DFT results

When rutile zinc fluoride is calculated with PBEsol, the electronic permittivity is 2.61. We ran vdW-DF3-opt2 on cubic sodium sulfide and found that its formation energy is -1.1 eV per atom. When it is measured, the formation enthalpy is -89.8 kcal/mol (291 K). We ran optB86b-vdW on Th3Si2 (space group P4/mbm) and found that its net magnetic moment is 0.0 μB per atom. We ran rVV10 on Mn5Si3O12 (space group Ia-3d) (remark: in the listed cell's axes, as a mean over any domains of the calculated I4_1/acd structure) and found that its elastic constant C11 is 218 GPa, its elastic constant C12 is 107 GPa, its elastic constant C13 is 107 GPa, its elastic constant C33 is 218 GPa, its elastic constant C44 is 46.4 GPa and its elastic constant C66 is 46.4 GPa. We ran vdW-DF3-opt2 on cubic CoSe2 (space group Pa-3) and found that its formation energy is -0.3 eV per atom. Measurements on it find a formation enthalpy of -92.5 kJ/mol (298.15 K, from cell measurements at 343 to 431 K, electrochemical cell). When 2H-tungsten diselenide is calculated with r2SCAN+D4, the calculated least direct gap is 1.60 eV. Measurements on it find a smallest direct gap of 1.62 eV (spectroscopic ellipsometry). We ran B3LYP on CeWO4Cl (space group Pc) (r2SCAN+U relaxed structure) and found that its calculated band gap is 3.0 eV. We ran r2SCAN on antifluorite magnesium stannide (space group Fm-3m) (r2SCAN-D4 optimized structure) (remark: of the electrons alone, at long wavelengths) and found that its refractive index is 3.87 and its birefringence is 0.000. Experiment gives Mg2Sn (Fm-3m) a refractive index of 4.2 (at 550 nm, approximate value). When B2 CuZn is calculated with PBE, the longitudinal speed of sound is 4.40 km/s, the transverse speed of sound is 2.00 km/s and the Debye temperature is 247 K. Experimentally, CuZn (Pm-3m) has a Debye temperature of 288 K (from elastic constants, low-temperature elastic constants). When ammonium chloride (space group P-43m) is calculated with optB86b-vdW, the isotropic shear modulus is 15.3 GPa, the isotropic Young's modulus is 38.7 GPa, the isotropic Poisson's ratio is 0.262, the elastic constant C11 is 47.8 GPa, the elastic constant C12 is 16.8 GPa and the elastic constant C13 is 16.8 GPa. When Cu3CdTi4O12 (space group Im-3) is calculated with r2SCAN+D4 (remark: in its own antiferromagnetic order), the net magnetic moment is 0.0 μB per atom. When Nb3Se5Cl7 (space group P21/m) is calculated with BEEF-vdW, the formation energy is -1.1 eV per atom. We ran r2SCAN0 on wurtzite gallium nitride (r2SCAN-optimized structure) and found that its calculated least direct gap is 4.18 eV. Experimentally, GaN (P63mc) has a band gap of 3.36 eV (300 K, direct). We ran r2SCAN on K4Ge(P2S6)2 (space group C2/c) and found that its lattice constant a is 12.302 Å, its lattice constant b is 7.928 Å, its lattice constant c is 23.411 Å and its cell angle β is 100.43 degrees. When Pb5Ge3O11 (space group P3) is calculated with MS2, the isotropic shear modulus is 21.2 GPa, the isotropic Young's modulus is 53.4 GPa, the isotropic Poisson's ratio is 0.261, the elastic constant C11 is 65.4 GPa, the elastic constant C12 is 25.9 GPa and the elastic constant C13 is 17.4 GPa. In the lab, it shows a shear modulus of 23.82 GPa (trigonal, single crystal, 298 K, Hill average of single-crystal constants, adiabatic, ultrasonic pulse), a Poisson's ratio of 0.249 (trigonal, single crystal, 298 K, Hill average of single-crystal constants, adiabatic, ultrasonic pulse), a C11 of 67.8 GPa (298 K, ultrasonic pulse superposition), a C12 of 25.2 GPa (298 K, ultrasonic pulse superposition) and a C13 of 18.9 GPa (298 K, ultrasonic). We ran r2SCAN+D4 on Ti2CS MAX phase and found that its longitudinal speed of sound is 9.05 km/s, its transverse speed of sound is 5.54 km/s and its Debye temperature is 786 K. When Ti2CS (P63/mmc) is measured, the longitudinal speed of sound is 8200 m/s (polycrystal), the transverse speed of sound is 5248 m/s (polycrystal) and the Debye temperature is 765 K (hexagonal 211 MAX phase, ceramic, calorimetric, specific heat). When calcium hydroxide (space group P-3m1) is calculated with AM05, the lattice constant a is 3.581 Å and the lattice constant c is 4.894 Å. Experiment gives it a = 3.592, c = 4.905 Å (298 K, diffraction). When ScNi (space group Pm-3m) is calculated with r2SCAN+D4, the lattice constant a is 3.137 Å. In experiments on ScNi (Pm-3m), a = 3.171 Å (diffraction). When lanthanum hexaboride (space group Pm-3m) is calculated with SCAN, the elastic constant C33 is 497 GPa, the elastic constant C44 is 94.3 GPa and the elastic constant C66 is 94.3 GPa. Measurements on it find a C44 of 90.1 GPa (single crystal, 300 K, sound velocity). We ran PBE+U on cubic cobalt(II) oxide (space group Fm-3m) and found that its volume is 10 Å³ per atom. Measurements on it find a volume of 9.71 Å³/atom (diffraction). When C15 GdFe2 (space group Fd-3m) is calculated with r2SCAN0, the net magnetic moment is 1.1 μB per atom. Experiment gives it a saturation moment per atom of 1.12 μB (C15). When ZrSeS (space group P3m1) is calculated with HSE06+D3, the formation energy is -1.6 eV per atom. We ran HSEsol on wurtzite cadmium selenide and found that its highest phonon at Γ with LO-TO splitting is 210 cm⁻¹. In experiments on it, the zone-centre LO phonon is 207.25 cm⁻¹ (single crystal, A1 or E1 not distinguished, Raman scattering). We ran PBE on bixbyite lanthanum oxide and found that its formation energy is -3.4 eV per atom. Measurements on La2O3 (A-type (hexagonal), P-3m1) find a formation enthalpy of -1793 kJ/mol (298.15 K, combustion calorimetry).